Computed values

When ordered Na0.5Li1.5O (space group Pn-3m, cubic) is calculated with PBE, the mean clamped-ion dielectric constant is 2.988, the directionally averaged long-wavelength refractive index is 1.729 and the signed birefringence (nε − nω) is 0.000.

When TiWRuAl (space group F-43m) is calculated with PET-MAD-S 1.6 (machine-learned potential), the volume per atom is 14.8 Å3/atom.

In experiments on NaBr (Fm-3m), the volume is 26.64 Å³/atom (diffraction). When rock-salt NaBr (space group Fm-3m) is calculated with PET-OMAD-S (machine-learned potential), the volume per atom is 26.1 Å3/atom.

In the lab, Ti3Al (P63/mmc) at ambient pressure shows a volume of 16.72 Å³/atom (300 K, diffraction). When alpha2-trititanium aluminide (at p = 1.5 GPa) is calculated with EAM (force field), the volume per atom is 17.0 Å3/atom.